DFT results

cubic iron chromium sulfide (FeCr2S4) (space group Fd-3m, #227), +1% [001] uniaxial strain, lateral dimensions fixed by DFT-PBEsol -> electronic DOS in a window of about ±0.4 eV centered on the Fermi energy 0.515 states/eV per atom, spin polarization P close to the Fermi level 79.89 %, highest spin magnetic moment among all atomic sites 2.844 Bohr magnetons, ΔE vs. the undeformed cell 0.613 meV/atom, uniaxial stress (tension positive) 1.363 GPa; vs expt.: FeCr2S4 (Fd-3m): ordered moment 4.2 μB (for Fe, at 4.2 K, by neutron diffraction, on a powder)
tetragonal Mo-Al compound Mo2Al3 (space group I4/mmm, #139), with the lattice vectors of Fe2Al3 by rev-vdW-DF2 (remark: doubtful) -> electronic DOS in a window of about ±0.2 eV centered on the Fermi energy 0.845 states/eV per atom
IrSn (space group R-3m) by MS-B86bl -> electronic DOS in a window of about ±0.4 eV centered on the Fermi energy 0.592 states/eV per atom
tetragonal tantalum phosphide (TaP) (space group I41md, #109), ε_biax = -3% in the (100) plane by DFT (LDA) -> ΔE vs. the undeformed cell 30.77 meV/atom, average in-plane stress (tensile positive) -11.11 GPa
monoclinic strontium lithium silicide (Sr3Li4Si2) (space group C2/m, #12) by optB88-vdW -> electronic DOS in a window of about ±0.2 eV centered on the Fermi energy 0.399 states/eV per atom
GaAl3SbPAs2 (space group Imm2), Imm2 order with 100% unlike pairs by DFT-HSE06 -> E_f -0.49 eV per atom
Au2Se (space group P-3m1) by DFT (LDA) -> electronic DOS in a window of about ±0.2 eV centered on the Fermi energy 0.554 states/eV per atom, mean Fermi speed 8.362 10⁵ m/s
tetragonal tantalum molybdenum nitride (TaMoN) (space group P4/nmm, #129), -1% [001] uniaxial strain by DFT-PBEsol -> volume per atom 12.1 Å³ per atom; vs expt.: unstrained TaMoN (P4/nmm): volume 12.34 Å³/atom (diffraction)
Ti2Ni4SnGa (space group P4/mmm) by MS1 -> electronic DOS in a window of about ±0.2 eV centered on the Fermi energy 0.830 states/eV per atom
rhombohedral indium bismuth selenide (InBiSe2) (space group R3m, #160), +1% [1-100] uniaxial strain by rVV10 -> ΔE vs. the undeformed cell 0.367 meV/atom, uniaxial stress (tension positive) 0.385 GPa
rhombohedral GeSb2Te4 (space group R-3m, #166), ε_biax = +4.5% in the (0001) plane by DFT (LDA) -> electronic DOS in a window of about ±0.2 eV centered on the Fermi energy 0.496 states/eV per atom
orthorhombic nickel phosphide (NiP) (space group Cmcm, #63) by DFT-r2SCAN -> E_f -0.42 eV per atom
rhombohedral MgB2GeO6 (space group R-3, #148), shear strain of +4.5% between the [1-100] and [0001] directions by GW (G₀W₀@r2SCAN) -> theoretical smallest valence-to-conduction band gap at the same k-point 7.819 eV
orthorhombic Mn-Fe compound Mn5Fe (space group Amm2, #38) by DFT-r2SCAN -> density 8.869 g/cm3, average nearest-neighbor distance 2.426 Å, a 3.946 Å, unit-cell edge length b 2.453 Å, lattice constant c 12.79 Å, ⟨d⟩ from the Fe site to its 12 NNs 2.438 Å
ScInN2 (space group P3m1), -1.2% uniaxial strain along [0001] by SevenNet-l3i5 (machine-learned potential) -> volume per atom 14.9 Å³ per atom
monoclinic C14H24Pb2 (space group C2/m, #12) by r2SCAN+D3(BJ) -> volume per atom 10.8 Å³ per atom